Simulation summary

* InBiPBr, freestanding sheet: r2SCAN+D3(BJ) (remark: doubtful: it includes the strain energy of another functional's geometry) formation energy -0.27 eV/atom
* molybdenum ditelluride, freestanding sheet, parallel-stacked bilayer with Te in the hollow position: HSE (remark: doubtful) ionization potential 5.13 eV
* fcc iridium (Fm3̄m): rSCAN volume 14.3 Å³/atom [expt.: volume 14.15 Å³/atom (diffraction)]
* LaScLu2O6 (P3m1), 1 + 1 superlattice: MACE-MPA-0 (machine-learned potential) volume 13.3 Å³/atom
* GeSb₂S₄, freestanding sheet, two monolayers stacked with a 180° twist, sulfur above sulfur: rev-vdW-DF2 binding energy of the two layers 0.193 J/m²
* InGaTe₂, freestanding sheet, 180°-twisted bilayer with Te in the hollow position: PBE+D3(BJ) lattice constant a 4.192 Å, mean distance to the nearest neighbour 2.692 Å, height between the outermost atoms 13.71 Å, spacing of the two layers' centres 8.402 Å
* In2AlGaP4 (P-4m2), 1 + 1 superlattice: GFN1-xTB (tight binding) volume 23.8 Å³/atom
* magnesium metagermanate (Cm): GGA-PBEsol computed band gap 0.30 eV [expt.: MgGeO3 (Pbca): optical gap 5.68 eV (polycrystal, 295 K, diffuse reflectance)]
* V2GaP (P63/mmc): PET-MAD-S 1.6 (machine-learned potential) formation energy -0.44 eV/atom
* CoNiSi2Ge2 (P4mm), 1 + 1 superlattice: rSCAN (remark: doubtful: it includes the strain energy of another functional's geometry) formation energy -0.23 eV/atom
* FeB-type TiSi (Pnma): GGA-PBEsol volume 14.5 Å³/atom
* NiCu (P3̄m1): GGA-PBEsol magnetic moment 0.24 μB/atom
* MgZnO₂ (P3m1), 1/1 SL: GGA-PBE computed band gap 1.72 eV [expt.: MgZnO2 (alloy, P63mc): band gap 4.5 eV (film)]
* Ge₂SbBiSe₅, freestanding sheet, bilayer, parallel stacking, Se over Se: HSE ionization potential 5.54 eV
* Ta₃Nb₃C₂N₄ (Pmm2), 1/1 SL: PET-OMat-S (machine-learned potential) formation energy -0.91 eV/atom
* vanadium disulfide, freestanding sheet: HSE magnetic moment 0.33 μB/atom
* MoTeSe (R3m): PET-MAD-S 1.6+D3(BJ) (machine-learned potential) elastic constant C44 16.78 GPa, highest zone-centre vibration of the computed cell 313.3 cm⁻¹, Poisson's ratio (Hill average) 0.204
* Ge₂Sb₂S₅, freestanding sheet, bilayer, 180° twist, S above subsurface S: PBE0@PBE electron affinity 4.53 eV
* CoNiAl₂ (P4/mmm): GGA-PBE density of states within about 0.4 eV of the Fermi level 0.537 states/eV per atom, spin polarisation near the Fermi level 1.43 %, largest spin moment on one atom 0.449 μB
* titanium disulfide, freestanding sheet, parallel-stacked bilayer, S on top of Ti: vdW-DF2 binding energy of the two layers 0.318 J/m²
* WSTe, freestanding sheet: PBE+D3(BJ) (remark: doubtful) ionization potential 4.36 eV
* CuGaSeS (I2₁2₁2₁), 1/1 SL: GGA-PBE hole mass (harmonic mean over directions) 0.169 m_e
* WMoSe₂S₂ (P6̄m2), 2/2 SL: GFN1-xTB (tight binding) hole mass (harmonic mean over directions) 1.049 m_e, shear modulus (Hill average) 29.81 GPa, Young's modulus (Hill average) 75.51 GPa, elastic constant C11 166.7 GPa, elastic constant C12 31.89 GPa, elastic constant C13 12.01 GPa
* GaTe, sheet, two layers, parallel, Te over Te: PET-OMat-S+D3(BJ) (machine-learned potential) binding energy of the two layers 0.176 J/m²
* Pt3Sb (I4/mmm): PET-OMat-S (machine-learned potential) volume 17.2 Å³/atom
* HfZrN2 (P-6m2): GGA-PBE formation energy -1.71 eV/atom
* BiSbTe₃, freestanding sheet: PBEsol+D3(BJ) computed band gap 0.77 eV
* AlGaPAs (R3m), 1/1 SL: WC formation energy -0.43 eV/atom
* WMoSe₂Te₂ (P3m1): PBE+rVV10L volume 23.0 Å³/atom
* Na₂BiSbS₃Te (Cm), 2/2 SL: GGA-PBE volume 26.3 Å³/atom
* ZrWSn₂Se₈ (C2/m): r²SCAN volume 26.7 Å³/atom
* gallium selenide, freestanding sheet: rev-vdW-DF2 ionization potential 6.02 eV